crystal & space group & system & functional & result & experiment \\
\hline
trigonal Sr$_3$Ag$_2$Sn$_2$P$_4$ & P$\bar{3}$m1 & on the lattice of Sr3Ag2Zn2P4 & AM05 & calculated band gap 0.00 eV & - \\
ZB GaAs & - & +4.5% shear strain between [001] and [110] & PET-OMAD-S (machine-learned potential) & lowest optical phonon at the zone centre (negative if imaginary) 249.4 cm⁻¹ & - \\
Ga5AlN4As2 & P3m1 & - & BEEF-vdW & volume 15.2 Å³/atom & - \\
tetragonal CaCu$_2$P$_2$ & I4/mmm & - & PET-OMat-S (machine-learned potential) & volume 15.7 Å³/atom & - \\
cubic VMnFeSn & F$\bar{4}$3m & - & DFT-HSE06 & shear modulus (Hill average) 139.5 GPa; Young's modulus (Hill average) 348.4 GPa; elastic constant C11 412.2 GPa; elastic constant C12 140.4 GPa; elastic constant C44 142.0 GPa; Poisson's ratio (Hill average) 0.249 & - \\
orthorhombic WMoIrRu & Pmmm & - & DFT-HSE06 & calculated band gap 0.00 eV & - \\
hexagonal CsNaSe & P$\bar{6}$m2 & - & DFT-r2SCAN & volume 36.1 Å³/atom & CsNaSe (P4/nmm): volume = 33.56 Å³/atom (diffraction) \\
Mg3ZnO4 & Pmm2 & +1.5% biaxial strain in the (001) plane & DFT-PBEsol & energy relative to the unstrained cell 2.513 meV/atom; mean in-plane stress, positive in tension 2.519 GPa & - \\